Calculated properties

* tetragonal PbTiO3 (P4mm), Ru substituting for Pb, 1 in 8: hybrid DFT (HSE06) calculated largest gap near EF 2.469 eV, calculated energy gap between occupied and unoccupied states 2.469 eV, net magnetic moment of the simulation cell (spin only) 2 μB, maximum local spin moment 1.440 μB
* S4Sb2Sr3Te2 (R-3m, #166), neutral native Te interstitial, 33-atom cell: HSEsol calculated largest gap near EF 1.068 eV, calculated energy gap between occupied and unoccupied states 1.068 eV
* stannite-type Cu2HgSe4Sn: hybrid DFT (HSE06) calculated largest gap near EF 0.447 eV, calculated energy gap between occupied and unoccupied states 0.447 eV [lab value: band gap 0.17 eV (stannite, 300 K, direct)]
* 1T-tin disulfide: HISS calculated largest gap near EF 2.684 eV, calculated energy gap between occupied and unoccupied states 2.684 eV [lab value: band gap 2.31 eV]
* high-pressure δ-vanadium pentoxide, C dopant on an O site (site 1 of 3), 10% C: DFT (r2SCAN) calculated largest gap near EF 0.235 eV, calculated energy gap between occupied and unoccupied states 0.235 eV [lab value: undoped V2O5 (Pmmn): band gap 2.2 eV (indirect)]
* BaCu2Rb9Sb4 (Cm, #8), close pair: DFT (LDA) calculated largest gap near EF 0.504 eV, calculated energy gap between occupied and unoccupied states 0.000 eV
* rutile germanium dioxide (P42/mnm, #136): HISS calculated largest gap near EF 5.077 eV, calculated energy gap between occupied and unoccupied states 5.077 eV [lab value: band gap 4.68 eV (rutile, 10 K, optical absorption)]
* BBa2BrO3 (P-3m1, #164), Al dopant on a B site, 1 in 6: DFT (PBEsol) calculated largest gap near EF 3.370 eV, calculated energy gap between occupied and unoccupied states 3.370 eV
* SnPtO4 (I41md), F substituting for O (next to 1 Pt and 2 Sn), 1 in 16: DFT (r2SCAN) calculated largest gap near EF 0.683 eV
* AgCdCuS4Si (I-4, #82): DFT (PBEsol) calculated largest gap near EF 0.894 eV, calculated energy gap between occupied and unoccupied states 0.894 eV
* ordered Rb0.5Li0.5Br (P4/nmm, #129): HISS calculated largest gap near EF 5.519 eV, calculated energy gap between occupied and unoccupied states 5.519 eV
* Hf2Se6Sn, neutral Se vacancy in a sheet, 36-atom cell: HSEsol calculated largest gap near EF 1.042 eV, calculated energy gap between occupied and unoccupied states 1.042 eV
* Ag2Al2S3Se (C2), P substituting for S (site 1 of 2), 1 in 12: hybrid DFT (HSE06) calculated largest gap near EF 1.623 eV, calculated energy gap between occupied and unoccupied states 0.851 eV, net magnetic moment of the simulation cell (spin only) 1 μB, maximum local spin moment 0.258 μB
* wurtzite-stannite Ag2HgS4Sn, Bi dopant on a Sn site, 1 in 4: vdW-DF2 calculated largest gap near EF 0.291 eV, calculated energy gap between occupied and unoccupied states 0.000 eV [lab value: undoped Ag2HgS4Sn (wurtzite-stannite, Pmn21): band gap 1.32 eV]
* orthorhombic copper germanate (Pmma, #51), C dopant on a Ge site, 1 in 6: HSE06+D3(BJ) (remark: not the ground state) calculated largest gap near EF 3.376 eV, calculated energy gap between occupied and unoccupied states 3.376 eV, net magnetic moment of the simulation cell (spin only) 6 μB, maximum local spin moment 0.750 μB [lab value: undoped CuGeO3 (orthorhombic chain germanate, Pmma): band gap 3.5 eV (optical absorption)]
* Ba2O3Zn (C2/c, #15), Ru dopant on a Zn site, 1 in 4: DD-r2SCANH calculated largest gap near EF 2.993 eV, calculated energy gap between occupied and unoccupied states 2.993 eV
* ordered W0.25Mo0.75Se1.5Te0.5 (P-6m2, #187), neutral Se vacancy (site 3 of 3), 36-atom cell: hybrid DFT (HSE06) calculated largest gap near EF 0.475 eV, calculated energy gap between occupied and unoccupied states 0.475 eV
* RbK4CuO2Se (P4/mmm), neutral Rb vacancy, 36-atom cell: DFT (r2SCAN) calculated largest gap near EF 1.594 eV, calculated energy gap between occupied and unoccupied states 0.000 eV
* Bi2I2STe, isolated sheet: DFT (r2SCAN) calculated largest gap near EF 1.735 eV, calculated energy gap between occupied and unoccupied states 1.735 eV
* InGa4As5 (I-4m2), neutral As vacancy (site 2 of 3), 30-atom cell: AM05 calculated largest gap near EF 0.236 eV, calculated energy gap between occupied and unoccupied states 0.000 eV [lab value: Ga0.8In0.2As (alloy, F-43m): band gap 1.13 eV (film, 300 K, direct; epitaxial single crystal on (100) GaAs, n = 1e17-1e18 cm-3, electroreflectance)]
* chalcopyrite CdSnP2 (I-42d), Na substituting for Cd, 1 in 10: hybrid DFT (HSE06) calculated largest gap near EF 1.183 eV, calculated energy gap between occupied and unoccupied states 0.000 eV [lab value: undoped CdSnP2 (I-42d): band gap 1.23 eV (77 K, direct, A transition, photoluminescence)]
* rock-salt indium nitride (Fm-3m, #225), Cd dopant on an In site, 1 in 16: r2SCAN+rVV10 calculated largest gap near EF 0.262 eV, calculated energy gap between occupied and unoccupied states 0.000 eV [lab value: undoped InN (P63mc): band gap 0.7 eV (300 K, direct)]
* C6Cd2N6Ru (P-31m, #162), As dopant on a N site, 1 in 18: DD-RSH-CAM calculated largest gap near EF 4.592 eV, calculated energy gap between occupied and unoccupied states 4.592 eV
* ordered Cd0.5Zn0.5S0.75Se0.25 (P2, #3): hybrid DFT (HSE06) calculated largest gap near EF 2.355 eV, calculated energy gap between occupied and unoccupied states 2.355 eV
* ordered Mg0.375Zn0.625O (R3m, #160), neutral O vacancy (site 3 of 8), 48-atom cell: DFT (r2SCAN) calculated largest gap near EF 0.392 eV, calculated energy gap between occupied and unoccupied states 0.256 eV
* silver aluminum sulfide (AgAlS2) (P3m1, #156), Co dopant on an Ag site, 1 in 9: DFT (LDA) (remark: doubtful) calculated largest gap near EF 0.789 eV [lab value: undoped AgAlS2 (chalcopyrite, I-42d): band gap 3.13 eV]
* ordered W0.6Mo0.4SSe (Cm, #8), neutral S antisite on the Se site (site 2 of 5), 30-atom cell: revM11 calculated largest gap near EF 5.582 eV, calculated energy gap between occupied and unoccupied states 5.582 eV
* CoB2SnO6 (R-3): HLE17 calculated largest gap near EF 2.405 eV, calculated energy gap between occupied and unoccupied states 2.405 eV
* Na4BaAs2 (R-3m), neutral Na vacancy (11-fold site), 28-atom cell: hybrid DFT (HSE06) calculated largest gap near EF 1.214 eV, calculated energy gap between occupied and unoccupied states 0.000 eV
* chalcopyrite CuInSe2 (I-42d), Ni substituting for Cu, 1 in 8: HSE12s calculated largest gap near EF 0.760 eV, calculated energy gap between occupied and unoccupied states 0.760 eV, net magnetic moment of the simulation cell (spin only) 1.001 μB, maximum local spin moment 0.960 μB [lab value: undoped CuInSe2 (chalcopyrite, I-42d): band gap 1.01 eV (300 K)]
* ordered Ga0.6Al0.4P0.6Sb0.4 (Cm, #8), S dopant on a P site (site 2 of 2), 1 in 9: GAM calculated largest gap near EF 0.493 eV, calculated energy gap between occupied and unoccupied states 0.000 eV
* Ba3In2As4 (C2/m): hybrid DFT (HSE06) calculated largest gap near EF 0.564 eV, calculated energy gap between occupied and unoccupied states 0.564 eV